Simulation summary

WTa2Si6 (C222, orthorhombic)
functional: PET-MAD-S 1.6 (machine-learned potential)
remark: without LO-TO splitting
highest Γ-point phonon frequency: 418 cm⁻¹

SrBr2 (strontium bromide) (Fm-3m, cubic), with the lattice vectors of BaBr2
functional: LDA
remark: without LO-TO splitting
highest Γ-point phonon frequency: 94 cm⁻¹

tetragonal CHN
functional: vdW-DF-C09
remark: without LO-TO splitting
highest Γ-point phonon frequency: 2839 cm⁻¹

CdNaRbF6 (P312, trigonal)
functional: LDA
remark: doubtful: it relaxed to a cell whose proportions differ from the given one's by over 8%; without LO-TO splitting
highest Γ-point phonon frequency: 472 cm⁻¹

Sc2SiSe (R-3m, rhombohedral)
functional: PBEsol
remark: without LO-TO splitting
highest Γ-point phonon frequency: 357 cm⁻¹

Tl2VF6 (Fm-3m), -0.8% uniaxial strain along [111]
functional: PBEsol
remark: without LO-TO splitting
highest Γ-point phonon frequency: 580 cm⁻¹

Ga2Al2N3Sb (C2)
functional: PET-OMAD-S (machine-learned potential)
remark: without LO-TO splitting
highest Γ-point phonon frequency: 615 cm⁻¹

NiCrLa2O6 (R-3, rhombohedral)
functional: r²SCAN
remark: without LO-TO splitting
highest Γ-point phonon frequency: 665 cm⁻¹

Ni3Co (R-3m, rhombohedral), under biaxial strain of +1.6% in the (0001) plane
functional: PBEsol
remark: without LO-TO splitting
highest Γ-point phonon frequency: 308 cm⁻¹

CuNiZr4 (Cmmm, orthorhombic)
functional: PBEsol
remark: without LO-TO splitting
highest Γ-point phonon frequency: 219 cm⁻¹

YLa3As4 (Cmmm, orthorhombic), with the lattice vectors of La3YSb4
functional: HSE06
remark: without LO-TO splitting
highest Γ-point phonon frequency: 153 cm⁻¹

HfY2P3 (P-3m1, trigonal)
functional: HSE06
remark: without LO-TO splitting
highest Γ-point phonon frequency: 348 cm⁻¹

HfMo2O8 (hafnium molybdate) (P-3m1, trigonal), under biaxial strain of -3.6% in the (0001) plane, other dimensions fixed
functional: rVV10
remark: doubtful: it relaxed to a cell whose proportions differ from the given one's by over 8%; without LO-TO splitting
highest Γ-point phonon frequency: 1030 cm⁻¹

delafossite silver aluminate (R-3m, rhombohedral), under biaxial strain of +2.4% in the (10-10) plane, other dimensions fixed
functional: r²SCAN
remark: without LO-TO splitting
highest Γ-point phonon frequency: 661 cm⁻¹
observed: unstrained AgAlO2 (3-layer polytype, R-3m): highest zone-centre phonon 711 cm⁻¹ (powder, Raman)

ordered Ta0.5Nb0.5W3 (Cmmm, orthorhombic)
functional: PBEsol
remark: without LO-TO splitting
highest Γ-point phonon frequency: 257 cm⁻¹

LuAuO2 (P63/mmc)
functional: r²SCAN+D3(BJ)
remark: without LO-TO splitting
highest Γ-point phonon frequency: 700 cm⁻¹

ordered Sr0.25Ca0.75O (Pm-3m, cubic), under biaxial strain of +3% in the (001) plane, other dimensions fixed
functional: r²SCAN
remark: without LO-TO splitting
highest Γ-point phonon frequency: 402 cm⁻¹

Ge3SeTe2 (P3m1, trigonal), under biaxial strain of +2.4% in the (0001) plane
functional: PET-OMat-S (machine-learned potential)
remark: without LO-TO splitting
highest Γ-point phonon frequency: 173 cm⁻¹

InTl3K2I6 (C2, monoclinic)
functional: HSE06
remark: without LO-TO splitting
highest Γ-point phonon frequency: 104 cm⁻¹

SnSrS2 (R-3m, rhombohedral)
functional: PBEsol
remark: without LO-TO splitting
highest Γ-point phonon frequency: 240 cm⁻¹

Rb2Te5 (C2/m, monoclinic)
functional: PET-OMAD-S (machine-learned potential)
remark: without LO-TO splitting
highest Γ-point phonon frequency: 137 cm⁻¹

VTa5 (P4/mmm, tetragonal), uniaxial ε_[110] = +3%, ε_⊥ = 0
functional: PET-OMat-S (machine-learned potential)
remark: without LO-TO splitting
highest Γ-point phonon frequency: 183 cm⁻¹

Ag2ZnGeTe4 (I-4)
functional: r²SCAN
remark: without LO-TO splitting
highest Γ-point phonon frequency: 214 cm⁻¹

Hg3SnSe2Te2 (Fmm2, orthorhombic), with the lattice vectors of SnPb3Se2Te2
functional: LDA
remark: without LO-TO splitting
highest Γ-point phonon frequency: 134 cm⁻¹